First-principles data

| compound | space group | system | functional | remark | computed min. direct gap [eV] | lab value |
|---|---|---|---|---|---|---|
| Al2Sc3N5 | R-3m, No. 166 | - | DFT (PBE) | - | 1.525 | - |
| Pt2SrBaO6 | P-6m2, No. 187 | - | HSE03 | - | 3.422 | - |
| β-trisilicon tetranitride | P6_3/m, No. 176 | +1.5% biaxial strain in (0001), no Poisson relaxation | mBJ | - | 5.544 | unstrained Si3N4 (Fd-3m): band gap = 4.85 eV (powder, soft X-ray emission and absorption) |
| niningerite (magnesium monosulfide) | - | biaxially strained by -2% in the (001) plane | WC | - | 3.867 | - |
| ZnHgTe2 | P-4m2 | +1.5% biaxial strain in the (001) plane, other dimensions held | DFT-LDA | doubtful: the gap is so narrow that the bands may be crossed or inverted | 0.096 | - |
| SnSi3O8 | Cmmm, No. 65 | - | GLLB-SC | - | 6.156 | - |
| cubic potassium metaniobate | - | -0.8% [111] uniaxial strain | GW (G₀W₀@PBE) | - | 3.083 | - |
| SnSb2S2Te2 | - | 2D slab, strained +0.5% along both in-plane axes | revPBE | - | 0.407 | - |
| Bi2Sb2Se3Te3 | Cm, No. 8 | - | vdW-DF-C09 | - | 0.198 | - |
| 3R-MoS2 | R3m | - | HSE06@PBE | - | 2.280 | - |
| GeSiO4 | Cmmm, No. 65 | +1.6% [100] uniaxial strain | GW (G₀W₀@PBE) | - | 5.432 | - |
| TiO2 (titanium(IV) oxide) | P4_2/nmc, No. 137 | - | GW (G₀W₀@LDA) | - | 3.958 | TiO2 (anatase, I41/amd): smallest direct gap = 3.5 eV |